First-principles data

Experiment gives MnS (wurtzite, P63mc) at ambient pressure a = 3.985, c = 6.45 Å (298 K) and a density of 3.248 g/cm³. When gamma-manganese(II) sulfide [P6$_3$mc, No. 186] (under 4.5 GPa) is calculated with GGA-PBEsol (remark: not the ground state), the a is 3.796 Å, the cell parameter along the c axis is 6.181 Å, the ρ is 3.745 g cm⁻³, the mean nearest-neighbour (NN) spacing is 2.321 Å, the shortest center-to-vertex distance in the Mn coordination polyhedron is 2.321 Å and the longest center-to-vertex distance in the Mn coordination polyhedron is 2.328 Å.
Experiment gives Sr2SnO4 (I4/mmm) a = 4.037, c = 12.53 Å (K2MgF4 type). When Ruddlesden-Popper strontium orthostannate [I4/mmm, No. 139] is calculated with HSE, the a is 4.060 Å, the cell parameter along the c axis is 12.61 Å, the ρ is 5.719 g cm⁻³, the mean nearest-neighbour (NN) spacing is 2.144 Å, the shortest center-to-vertex distance in the Sr coordination polyhedron is 2.404 Å and the longest center-to-vertex distance in the Sr coordination polyhedron is 2.404 Å.
When triclinic C6H12AgN2O8 [P-1] ((001)-plane biaxial strain: -1.2%) is calculated with r2SCAN+D3(BJ), the a is 4.607 Å, the lattice parameter b is 6.349 Å, the cell parameter along the c axis is 9.229 Å, the ρ is 2.224 g cm⁻³, the mean nearest-neighbour (NN) spacing is 1.157 Å and the shortest center-to-vertex distance in the N coordination polyhedron is 1.286 Å.
We ran r²SCAN on tetragonal NiIn$_4$Ag [P4/mmm, No. 123] and found that its a is 3.119 Å, its cell parameter along the c axis is 12.71 Å, its ρ is 8.404 g cm⁻³, its mean nearest-neighbour (NN) spacing is 2.892 Å, its shortest center-to-vertex distance in the Ag coordination polyhedron is 3.059 Å and its longest center-to-vertex distance in the Ag coordination polyhedron is 3.119 Å.
Experiment gives C2HgN2 (I-42d) a = 9.68, c = 8.9 Å (tetragonal) and a density of 3.996 g/cm³. We ran HSE06+D3 on C2HgN2 [I-42d] and found that its a is 9.634 Å, its cell parameter along the c axis is 8.992 Å, its ρ is 4.021 g cm⁻³ and its mean nearest-neighbour (NN) spacing is 1.332 Å.
Experiment gives XeF4 (solid, P21/c) at ambient pressure a density of 4.04 g/cm³ (298 K). We ran r2SCAN+D3(BJ) on tetragonal xenon tetrafluoride [I4/m, No. 87] (under 4 GPa) and found that its a is 5.266 Å, its cell parameter along the c axis is 4.857 Å, its ρ is 5.111 g cm⁻³ and its mean nearest-neighbour (NN) spacing is 1.960 Å.
When orthorhombic LaYAl$_2$O$_6$ [Imm2, No. 44] (uniaxial [100] strain of -1.6%) is calculated with r²SCAN, the a is 5.212 Å, the lattice parameter b is 7.520 Å, the cell parameter along the c axis is 5.328 Å, the ρ is 6.008 g cm⁻³, the mean nearest-neighbour (NN) spacing is 1.977 Å and the shortest center-to-vertex distance in the Al coordination polyhedron is 1.879 Å.
When tetragonal MgRh$_4$ZnGa$_2$ [P4/mmm, No. 123] (P4/mmm ordering, 100% unlike pairs) is calculated with r²SCAN, the a is 4.253 Å, the cell parameter along the c axis is 6.024 Å, the ρ is 9.766 g cm⁻³ and the mean nearest-neighbour (NN) spacing is 2.597 Å.
When orthorhombic CuNiO$_2$ [Pmmm, No. 47] (uniaxial [010] strain of -1%) is calculated with r²SCAN, the a is 2.803 Å, the lattice parameter b is 2.842 Å, the cell parameter along the c axis is 15.23 Å, the ρ is 6.335 g cm⁻³, the mean nearest-neighbour (NN) spacing is 1.890 Å and the shortest center-to-vertex distance in the Ni coordination polyhedron is 1.865 Å.
When monoclinic Ti$_3$Se$_5$ [C2/c, No. 15] (uniaxial [010] strain of +3.6%) is calculated with r²SCAN, the a is 12.13 Å, the lattice parameter b is 6.461 Å, the cell parameter along the c axis is 9.355 Å, the ρ is 5.249 g cm⁻³, the mean nearest-neighbour (NN) spacing is 2.536 Å and the shortest center-to-vertex distance in the Se coordination polyhedron is 2.520 Å.
Measurements on Gd2Si2O7 (phase not stated) find a density of 5.34 g/cm³. When monoclinic gadolinium pyrosilicate [C2/m, No. 12] is calculated with GGA-PBEsol, the a is 6.947 Å, the lattice parameter b is 9.084 Å, the cell parameter along the c axis is 4.750 Å, the ρ is 5.459 g cm⁻³, the mean nearest-neighbour (NN) spacing is 1.752 Å and the interaxial angle β in the conventional cell is 101.5 degrees.
We ran r²SCAN on cubic K$_2$TaBr$_6$ [Fm-3m, No. 225] and found that its a is 10.47 Å, its ρ is 4.269 g cm⁻³, its mean nearest-neighbour (NN) spacing is 2.814 Å, its shortest center-to-vertex distance in the Ta coordination polyhedron is 2.560 Å and its longest center-to-vertex distance in the Ta coordination polyhedron is 2.560 Å.
When Fe2Pt2Pd5 [C2/m] (no spin) is calculated with GGA-PBEsol, the a is 8.491 Å, the lattice parameter b is 3.760 Å, the cell parameter along the c axis is 8.114 Å, the ρ is 13.96 g cm⁻³ and the mean nearest-neighbour (NN) spacing is 2.616 Å.
We ran rVV10 on monoclinic ZrVS$_3$Se [Pm, No. 6] (uniaxial [010] strain of +0.75%) and found that its a is 5.861 Å, its lattice parameter b is 3.554 Å, its cell parameter along the c axis is 6.133 Å, its ρ is 4.125 g cm⁻³, its mean nearest-neighbour (NN) spacing is 2.471 Å and its shortest center-to-vertex distance in the V coordination polyhedron is 2.426 Å.
In the lab, unstrained YCo2 (MgCu2 type (C15), Fd-3m) shows a = 7.21 Å. When cubic Laves phase YCo2 [Fd-3m] (-1.6% biaxial strain in the (111) plane) is calculated with GGA-PBEsol, the a is 7.008 Å, the ρ is 7.988 g cm⁻³, the mean nearest-neighbour (NN) spacing is 2.602 Å, the shortest center-to-vertex distance in the Co coordination polyhedron is 2.450 Å, the longest center-to-vertex distance in the Co coordination polyhedron is 2.505 Å and the strain perpendicular to the (111) plane is 1.682 %.
When tetragonal Ti$_3$Mo$_4$ [I4/mmm, No. 139] is calculated with r²SCAN, the a is 3.141 Å, the cell parameter along the c axis is 22.66 Å, the ρ is 7.834 g cm⁻³, the mean nearest-neighbour (NN) spacing is 2.703 Å, the shortest center-to-vertex distance in the Ti coordination polyhedron is 2.726 Å and the longest center-to-vertex distance in the Ti coordination polyhedron is 3.452 Å.
We ran r²SCAN on Y2Cu2In [P4/mbm] (+0.8% uniaxial strain along [110]) and found that its a is 7.488 Å, its cell parameter along the c axis is 3.775 Å, its ρ is 6.586 g cm⁻³, its mean nearest-neighbour (NN) spacing is 2.764 Å, its shortest center-to-vertex distance in the Y coordination polyhedron is 2.892 Å and its longest center-to-vertex distance in the Y coordination polyhedron is 2.921 Å.
We ran r²SCAN on MgRh6Pt [C2/m] (at 5 GPa) and found that its a is 8.494 Å, its lattice parameter b is 3.829 Å, its cell parameter along the c axis is 7.658 Å, its ρ is 12.52 g cm⁻³, its mean nearest-neighbour (NN) spacing is 2.672 Å and its shortest center-to-vertex distance in the Rh coordination polyhedron is 2.656 Å.
Measurements on unstrained Ti3NiS6 (R-3) find a = 5.88, c = 16.98 Å (diffraction). When rhombohedral Ti$_3$NiS$_6$ [R-3, No. 148] (uniaxial [1-100] strain of +1.5%) is calculated with r²SCAN, the a is 5.945 Å, the cell parameter along the c axis is 16.88 Å, the ρ is 3.841 g cm⁻³, the mean nearest-neighbour (NN) spacing is 2.389 Å, the shortest center-to-vertex distance in the Ni coordination polyhedron is 2.361 Å and the longest center-to-vertex distance in the Ni coordination polyhedron is 2.393 Å.
Experiment gives unstrained Ca2GeO4 (K2NiF4 type, I4/mmm) a = 3.7, c = 11.88 Å (298 K, X-ray powder diffraction) and a density of 4.42 g/cm³ (298 K, X-ray density, X-ray powder diffraction). When K2NiF4-type calcium orthogermanate [I4/mmm, No. 139] ((001) in-plane biaxial strain of -0.75%) is calculated with HSE, the a is 3.706 Å, the cell parameter along the c axis is 11.78 Å, the ρ is 4.449 g cm⁻³, the mean nearest-neighbour (NN) spacing is 1.985 Å, the shortest center-to-vertex distance in the Ge coordination polyhedron is 1.853 Å and the longest center-to-vertex distance in the Ge coordination polyhedron is 1.895 Å.
When PtCuF4 [Immm] (-1.5% uniaxial strain along [100]) is calculated with r²SCAN, the a is 2.866 Å, the lattice parameter b is 7.057 Å, the cell parameter along the c axis is 7.755 Å, the ρ is 7.085 g cm⁻³, the mean nearest-neighbour (NN) spacing is 1.943 Å and the shortest center-to-vertex distance in the Pt coordination polyhedron is 1.976 Å.
When Ba2MgBi2 [Cmc21] is calculated with r²SCAN, the a is 5.006 Å, the lattice parameter b is 18.73 Å, the cell parameter along the c axis is 8.635 Å, the ρ is 5.881 g cm⁻³, the mean nearest-neighbour (NN) spacing is 3.197 Å and the shortest center-to-vertex distance in the Mg coordination polyhedron is 2.959 Å.
We ran r²SCAN on Ni2AgSn6 [C2/m] (-0.75% biaxial strain in the (001) plane) and found that its a is 12.84 Å, its lattice parameter b is 4.157 Å, its cell parameter along the c axis is 9.161 Å, its ρ is 8.061 g cm⁻³, its mean nearest-neighbour (NN) spacing is 2.673 Å and its shortest center-to-vertex distance in the Ni coordination polyhedron is 2.629 Å.
We ran HSE06+D3 on tetragonal NOClF$_4$ [I4cm, No. 108] (under 1 GPa) and found that its a is 6.028 Å, its cell parameter along the c axis is 10.54 Å, its ρ is 2.452 g cm⁻³ and its mean nearest-neighbour (NN) spacing is 1.576 Å.
We ran HSE06+D3 on triclinic C$_{16}$H$_4$F$_6$P$_2$Se$_2$ [P-1, No. 2] (under 1.5 GPa) and found that its a is 3.783 Å, its lattice parameter b is 6.013 Å, its cell parameter along the c axis is 15.96 Å, its ρ is 2.461 g cm⁻³, its mean nearest-neighbour (NN) spacing is 1.345 Å and its shortest center-to-vertex distance in the C coordination polyhedron is 1.078 Å.
When Zr2MnCu [P4/mmm] (P4/mmm order with 67% unlike pairs) is calculated with r²SCAN, the a is 3.197 Å, the cell parameter along the c axis is 6.490 Å, the ρ is 7.532 g cm⁻³ and the mean nearest-neighbour (NN) spacing is 2.783 Å.
Experimentally, unstrained InSb (cubic, F-43m) has a density of 5.775 g/cm³ (300 K). When orthorhombic indium(III) antimonide [Pmna, No. 53] (uniaxial [001] strain of +3%) is calculated with r²SCAN, the a is 5.748 Å, the lattice parameter b is 24.41 Å, the cell parameter along the c axis is 3.254 Å, the ρ is 6.883 g cm⁻³, the mean nearest-neighbour (NN) spacing is 3.012 Å and the shortest center-to-vertex distance in the Sb coordination polyhedron is 3.009 Å.
We ran HSE on tetragonal InAl$_4$As$_4$Sb [I-4m2, No. 119] ((001) in-plane biaxial strain of +2.4%) and found that its a is 4.240 Å, its cell parameter along the c axis is 28.59 Å, its ρ is 4.162 g cm⁻³, its mean nearest-neighbour (NN) spacing is 2.530 Å, its shortest center-to-vertex distance in the In coordination polyhedron is 2.635 Å and its longest center-to-vertex distance in the In coordination polyhedron is 2.635 Å.
As measured, GeFe2O4 (Fd-3m) has a = 8.411 Å (spinel, normal spinel) and a density of 5.51 g/cm³ (spinel, X-ray density, natural brunogeierite). We ran r²SCAN on brunogeierite (GeFe$_2$O$_4$) and found that its a is 8.386 Å, its ρ is 5.593 g cm⁻³, its mean nearest-neighbour (NN) spacing is 1.877 Å, its shortest center-to-vertex distance in the Fe coordination polyhedron is 2.116 Å and its longest center-to-vertex distance in the Fe coordination polyhedron is 2.116 Å.
When RbLi2BiCl6 [R-3] is calculated with GGA-PBEsol, the a is 6.562 Å, the cell parameter along the c axis is 23.50 Å, the ρ is 2.961 g cm⁻³ and the mean nearest-neighbour (NN) spacing is 2.627 Å.
When Ca3LaRh4Sn8 [Cm] (at 1 GPa) is calculated with r²SCAN, the a is 8.757 Å, the lattice parameter b is 14.89 Å, the cell parameter along the c axis is 5.899 Å, the ρ is 7.534 g cm⁻³, the mean nearest-neighbour (NN) spacing is 2.800 Å and the shortest center-to-vertex distance in the La coordination polyhedron is 3.030 Å.
When hexagonal Cs$_4$K$_2$SbP [P-6m2, No. 187] is calculated with HSE, the a is 6.076 Å, the cell parameter along the c axis is 11.76 Å, the ρ is 3.368 g cm⁻³, the mean nearest-neighbour (NN) spacing is 3.651 Å, the shortest center-to-vertex distance in the Cs coordination polyhedron is 3.748 Å and the longest center-to-vertex distance in the Cs coordination polyhedron is 4.076 Å.